[HSE06] BaPbTi2O6 (R3m): calculated minimum direct band gap = 3.98 eV
[HSE06] SnSr3SeS3 (Cm): calculated minimum direct band gap = 1.79 eV, calculated band gap with SOC = 1.69 eV, D_calc = 4.13 g/cm3, energy above the convex hull of competing phases = 27 meV per atom
[HSE06] SnWO4 (P213): calculated minimum direct band gap = 4.74 eV; vs expt.: band gap = 2.7 eV (β, approximate)
[HSE06] In2RbAsF6 (F-43m): calculated minimum direct band gap = 2.25 eV
[HSE06] rhombohedral BiI3: calculated minimum direct band gap = 3.10 eV, calculated band gap with SOC = 1.83 eV; vs expt.: smallest direct gap = 1.96 eV (single crystal, spectroscopic ellipsometry), band gap = 1.73 eV (hexagonal, 298 K)
[HSE06] ScOF (C2/m): calculated minimum direct band gap = 6.52 eV, D_calc = 3.07 g/cm3
[HSE06+D3] PdIBr (P2_1/c): calculated minimum direct band gap = 2.03 eV, D_calc = 6.14 g/cm3, energy above the convex hull of competing phases = -15 meV per atom
[HSE06] lithium silver bismuth bromide Li2AgBiBr6 (C2): calculated minimum direct band gap = 3.63 eV
[HSE06] schafarzikite-type MgSb2O4: calculated minimum direct band gap = 3.42 eV
[HSE06] AlNaP2S6 (P-31c): calculated minimum direct band gap = 3.91 eV
[HSE06] Cs2TlBiBr6 (Fm-3m): calculated minimum direct band gap = 1.91 eV
[HSE06] potassium telluride K2Te (Fm-3m): calculated minimum direct band gap = 3.05 eV
[r2SCAN+rVV10] ZnHf(BO3)2 (P312), no spin: calculated minimum direct band gap = 5.22 eV
[r2SCAN+rVV10] BeBF5 (P2_1): calculated minimum direct band gap = 9.50 eV
[HSE06] AcLaO2F2 (P-4m2): calculated minimum direct band gap = 6.14 eV, calculated band gap with SOC = 5.91 eV
[HSE06] tin oxide SnO (Iba2): calculated minimum direct band gap = 2.92 eV; vs expt.: SnO (P4/nmm): smallest direct gap = 2.27 eV
[HSE06] tetragonal perovskite CdRbF3: calculated minimum direct band gap = 5.28 eV
[HSE06] SnGeOF2 (C2/m): calculated minimum direct band gap = 3.61 eV
[HSE06] thallium hafnium fluoride Tl2HfF6 (R3m): calculated minimum direct band gap = 5.72 eV
[HSE06] RhMgSeCl3 (P2_1/m): calculated minimum direct band gap = 2.68 eV
[HSE06] cesium palladium bromide CsPdBr3 (Immm): calculated minimum direct band gap = 2.56 eV
[r2SCAN] sodium zirconium manganese hydride NaZrMnH6 (F-43m): calculated minimum direct band gap = 2.21 eV
[HSE06] NOF3 (Pnma): calculated minimum direct band gap = 7.65 eV
[PBE0] NaAsF6 (R-3): calculated minimum direct band gap = 9.09 eV, D_calc = 2.83 g/cm3